Calculated properties

Task: estimate the r²SCAN result for Ga4 Hf1 Sc3 Ta4 in I4mm, tetragonal (uniaxial strain ∥ [100]: -4.5%) (remark: doubtful).
Answer: strain energy 34.95 meV atom⁻¹

Task: estimate the PET-OMat-S (machine-learned potential) result for Al3 Ni1 Ta2 in P6₃/mmc, hexagonal.
Answer: lowest q = 0 optical phonon frequency ν_opt (minus sign if imaginary) 101.2 cm⁻¹

Task: estimate the r²SCAN result for B8 BaO.
Answer: calculated band gap 2.90 eV
As measured, BaO (Fm-3m) has a band gap of 4.2 eV (single crystal).

Q: What does r²SCAN give for Mg2Pb3S4Se in R3m?
A: The electron band mass is 0.65 m0.

Q: What does PBEsol give for Si1 Zn2 Zr1 in P4/mmm, tetragonal?
A: The θ_D^el is 439.4 K.

Q: What does PET-OMAD-S (machine-learned potential) give for La1 Li1 Pt1 Sn1 in F4̄3m, cubic?
A: The aggregate compressional wave velocity V_P is 3.507 km s⁻¹, the aggregate shear-wave velocity V_S is 1.531 km s⁻¹ and the θ_D^el is 188.2 K.

Q: What does HSEsol+SOC give for beta-W (uniaxial strain ∥ [110]: +1%)?
A: The N(E) within ~0.2 eV of E_F is 0.262 states/eV per atom, the strain energy is 1.744 meV atom⁻¹ and the axial stress under uniaxial loading (tensile positive) is 3.469 GPa.

Task: estimate the r²SCAN result for InGa3P3Sb in P3m1.
Answer: lattice parameter a 4.045 Å, lattice constant c 13.37 Å, density 4.722 g/cm^3, average nearest-neighbor distance 2.428 Å, d_min(Ga–first shell) 2.346 Å and maximum distance from Ga to its first-shell neighbors 2.652 Å

Task: estimate the revTPSS result for Cu2InAlS2Se2 in C2 (remark: doubtful: it includes the strain energy of another functional's geometry).
Answer: ΔE_f -0.50 eV atom⁻¹

Q: What does HSE06 give for C1 Fe2 Si2 Y2 in C2/m, monoclinic (pressurized to 1.5 GPa) (remark: without LO-TO splitting)?
A: The top zone-centre optical mode is 855 cm⁻¹.

Task: estimate the MS0 result for As1 B4 P2 Sb1 in P4̄m2, tetragonal (remark: doubtful).
Answer: electron band mass 0.32 m0

Q: What does GW (G₀W₀@PBEsol) give for Hf2S in P63/mmc (remark: doubtful)?
A: The N(E) within ~0.2 eV of E_F is 0.389 states/eV per atom.

Task: estimate the TASK result for Al1 Ga2 N3 in I4̄m2, tetragonal (pressurized to 2.5 GPa).
Answer: calculated lowest direct band-gap energy E_dir 3.692 eV
In the lab, Al1 Ga2 N3 (alloy, P63mc) shows a band gap of 4.09 eV (film, photoluminescence peak).

Task: estimate the optB88-vdW result for Y₂C electride in R3̄m, rhombohedral (-0.8% biaxial strain parallel to (0001)).
Answer: N(E) within ~0.2 eV of E_F 0.899 states/eV per atom, mean carrier speed at the Fermi energy 2.266 10⁵ m/s, strain energy 1.773 meV atom⁻¹ and mean biaxial stress (tension positive) -1.522 GPa

Q: What does PBEsol give for C1 Hf1 Ti1 in Fmmm, orthorhombic?
A: The cell volume per atom is 12.8 Å³/atom.

Task: estimate the PBEsol result for Zn3Te2Cl2 in I213.
Answer: direction-averaged hole mass m_h (harmonic mean) 1.761 m0, shear modulus (VRH average) 8.14 GPa, VRH Young's modulus 22.27 GPa, elastic modulus C11 30.64 GPa and elastic modulus C12 26.82 GPa